Simulation summary

Sr2PdAuZn2 (Pmc21) by PET-OMat-S (machine-learned potential) -> bulk modulus 49 GPa
Sn2CdO2Br2 (C2/m) by r²SCAN+rVV10 -> energy of formation -1.3 eV/atom
BaKSb (P63/mmc) by PET-OMAD-S (machine-learned potential) -> elastic constant C44 20.61 GPa, Poisson's ratio (Hill average) 0.229, longitudinal speed of sound in a polycrystal 3.162 km/s, transverse speed of sound in a polycrystal 1.873 km/s, elastic Debye temperature 184.6 K
In8As7Sb (R3) by HISS -> theoretical gap between filled and empty levels 0.030 eV
Nb3LiO8 (P1), neutral oxygen-site vacancy (V_O) (site 4 of 8), 36-atom cell by hybrid DFT (HSE06) -> theoretical widest gap near the Fermi level 3.303 eV, theoretical gap between filled and empty levels 0.534 eV, net spin moment of the cell 2 μB, largest spin moment on one atom 0.396 μB; vs experiment: undoped Nb3LiO8 (P21/c): band gap = 3.89 eV (powder, optical absorption edge)
Ca2IrPd3Ga4 (P-4m2), neutral Ir-on-Pd antisite (4-fold site), 30-atom cell by hybrid DFT (HSE06) -> density of states within about 0.4 eV of the Fermi level 0.319 states/eV per atom
Zn5Hg3S3Se5 (P3m1), neutral selenium on the zinc site (Se_Zn) (site 4 of 5), 48-atom cell, from the pure elements by hybrid DFT (HSE06) -> defect formation energy 3.4 eV
Sn2AuPtSr (P4/nmm) by DFT (r2SCAN) -> volume 24 Å³/atom
Li11PbNb4O16 (P2) by PBEsol+DMFT -> largest lasting moment of a d shell in the paramagnet 0.823 μB, largest instantaneous moment of a d shell 1.502 μB
USiSe (I4/mmm), neutral silicon-site vacancy (V_Si), 30-atom cell by DFT (PBEsol) -> mean outward shift of the defect site's first shell of neighbours 0.054 Å, largest shift of a host atom 0.092 Å
HfCu2S2Se (P-1), arsenic-for-selenium substitution (As_Se), 1 in 4 by r²SCAN+SOC (remark: doubtful: it includes the strain energy of another functional's geometry) -> substitution energy 1.3 eV
Al3AgSc3Ge2(10-10) (P-62m), 17.5 Å film by DFT (r2SCAN) -> mean distance to the nearest neighbour 2.670 Å, distance between the film's outermost nuclei 16.26 Å, shortest distance between two atoms 2.586 Å
Ru6TaTi (P4/mmm), neutral tantalum on the ruthenium site (Ta_Ru) (next to 8 Ru and 4 Ti), 32-atom cell, from the pure elements by r²SCAN+SOC (remark: doubtful: it includes the strain energy of another functional's geometry) -> defect formation energy -0.9 eV
Al2Pd4TiHf(11-20) (P-6m2), 6.3 Å film by HISS -> theoretical band gap 0.0 eV
Ga4Rh5Fe(110) (P4/mmm), 8.4 Å film by AM05 -> net moment 0.4 μB/atom
Al4CuAg(11-20) (P3m1), 7.1 Å film by hybrid DFT (HSE06) -> theoretical band gap 0.0 eV
AlY3O6 (R-3), neutral lithium interstitial (Li_i), 40-atom cell, from the pure elements by r²SCAN+D3(BJ) (remark: doubtful: it includes the strain energy of another functional's geometry) -> defect formation energy 1.9 eV
TiZr2HfN4 (P4mm), molybdenum-for-zirconium substitution (Mo_Zr) (site 1 of 2), 1 in 8 by DFT (r2SCAN) -> substitution energy 3.1 eV
ZrHfCu4Se6 (Pm) by PET-OMat-S+D3(BJ) (machine-learned potential) -> volume 20 Å³/atom
W2Mo3S6Se4 (Cm), neutral Mo vacancy (site 1 of 3), 30-atom cell by HSE06+D3(BJ) -> theoretical widest gap near the Fermi level 0.408 eV, theoretical gap between filled and empty levels 0.376 eV
Co2RhMgC (Pmmm), lithium-for-magnesium substitution (Li_Mg), 1 in 6 by hybrid DFT (HSE06) (remark: doubtful: it includes the strain energy of another functional's geometry) -> substitution energy 0.7 eV
Ga2MgGeN4 (Amm2) by mBJ -> median energy of the optical transitions 8.661 eV
PtFeTi2Sb2 (I-42d) by MACE-MPA-0 (machine-learned potential) -> bulk modulus 160 GPa
MnB2 (P6/mmm), gallium-for-manganese substitution (Ga_Mn), 1 in 8 by optPBE-vdW (remark: not the ground state) -> density of states within about 0.4 eV of the Fermi level 0.416 states/eV per atom, spin polarisation near the Fermi level -2.10 %, net spin moment of the cell 12.4 μB, largest spin moment on one atom 2.297 μB
TaZrSi(001) (I4/mmm), 7.3 Å film by DFT (r2SCAN) (remark: doubtful: the k-mesh, or the interpolation on it, may be too coarse) -> work function 3.0 eV
GaSe2 (P-1), isolated sheet, 2 layers by HSE06+D3 -> ionization energy 5.3 eV
GdS2(001) (P21/c), 3.9 Å film by hybrid DFT (HSE06) -> ionization energy 6.8 eV
ZnCoRhTa (F-43m), neutral tantalum on the cobalt site (Ta_Co), 32-atom cell by DFT (r2SCAN) (remark: doubtful) -> density of states within about 0.4 eV of the Fermi level 0.405 states/eV per atom, spin polarisation near the Fermi level 18.08 %, net spin moment of the cell 9.426 μB, largest spin moment on one atom 1.452 μB
Si(100) (C2/m), 12.0 Å film, hydrogen-capped by DFT (PBEsol) -> ionization energy 4.7 eV
TiO2 (I4/m), chlorine-for-oxygen substitution (Cl_O) (2-fold site), 1 in 24 by DFT (r2SCAN) -> theoretical widest gap near the Fermi level 2.032 eV, theoretical gap between filled and empty levels 0.000 eV; vs experiment: undoped TiO2 (anatase, I41/amd): band gap = 3.2 eV
Zn2ZrMg (Fm-3m) by HSEsol -> theoretical band gap 0.0 eV
ZnRhY6 (C2/m) by DFT (LDA) -> density of states within about 0.4 eV of the Fermi level 1.293 states/eV per atom